low-cristobalite AlPO<sub>4</sub> | DFT (PBE) | volume 16 Å³/atom [experiment: AlPO4 (P3221): volume 12.88 Å³/atom (298 K, diffraction)]
monoclinic LiV<sub>2</sub>H<sub>4</sub> in No. 12, non-spin-polarized | r2SCAN meta-GGA | volume 7 Å³/atom